Calculated properties

ZnGa₄P₄S [R3m] (+1% biaxial strain parallel to (112̄0)) was studied in r²SCAN (remark: without LO-TO splitting), where its highest zone-center phonon equals 378 cm⁻¹.
RbSnInBr4Cl2 [C2] (-1.6% biaxial strain in the (001) plane) was studied in GGA-PBEsol (remark: without LO-TO splitting), where its highest zone-center phonon equals 234 cm⁻¹.
NbPt₂ [Immm] ([010] axis strained uniaxially by +2%) was studied in r²SCAN (remark: without LO-TO splitting), where its highest zone-center phonon equals 188 cm⁻¹.
Within GGA-PBEsol, AgCuHgGeS₄ [I4̄] (remark: without LO-TO splitting) is found to have a highest zone-center phonon of 361 cm⁻¹.
Within r²SCAN, SrAlSn [P6̄m2] (remark: without LO-TO splitting) is found to have a highest zone-center phonon of 324 cm⁻¹.
Within r2SCAN+D3(BJ), CuZn₂AlS₄ [I4̄2m] (remark: without LO-TO splitting) is found to have a highest zone-center phonon of 444 cm⁻¹.
MnOsSi₄ [P4/mmm] was studied in optB86b-vdW (remark: without LO-TO splitting), where its highest zone-center phonon equals 551 cm⁻¹.
Within GGA-PBEsol, aluminum niobate [Pnc2] ([100] axis strained uniaxially by +1.6%) (remark: without LO-TO splitting) is found to have a highest zone-center phonon of 859 cm⁻¹.
Experimentally, MgWO4 (P2/c) has a highest zone-centre phonon of 916.8 cm⁻¹ (wolframite, single crystal, Raman scattering). Within PET-OMAD-S (machine-learned potential), wolframite-type magnesium tungstate [P2/c] (remark: without LO-TO splitting) is found to have a highest zone-center phonon of 896 cm⁻¹.
ordered SrSe₀.₂₅Te₀.₇₅ [Cmmm] (constrained to the Ba₄SeTe₃ lattice) was studied in r²SCAN (remark: without LO-TO splitting), where its highest zone-center phonon equals 134 cm⁻¹.
Within PET-OMAD-S (machine-learned potential), ordered Hg₀.₈Cd₀.₂S [I4̄m2] (remark: without LO-TO splitting) is found to have a highest zone-center phonon of 271 cm⁻¹.
Zn₆SSe₄Te [P3m1] was studied in Stillinger-Weber (force field) (remark: without LO-TO splitting), where its highest zone-center phonon equals 426 cm⁻¹.
Within PET-OMat-S (machine-learned potential), GdIr₂Ga₂ [I4/mmm] ([001] axis strained uniaxially by +1%) (remark: without LO-TO splitting) is found to have a highest zone-center phonon of 256 cm⁻¹.
Within r²SCAN, Mg₃S₂Se [Immm] (remark: without LO-TO splitting) is found to have a highest zone-center phonon of 283 cm⁻¹.
Within PET-OMat-S+D3(BJ) (machine-learned potential), NbRuP [F-43m] (remark: without LO-TO splitting) is found to have a highest zone-center phonon of 283 cm⁻¹.
SnFe3Ge2 [P6/mmm] was studied in GGA-PBEsol (remark: without LO-TO splitting), where its highest zone-center phonon equals 314 cm⁻¹.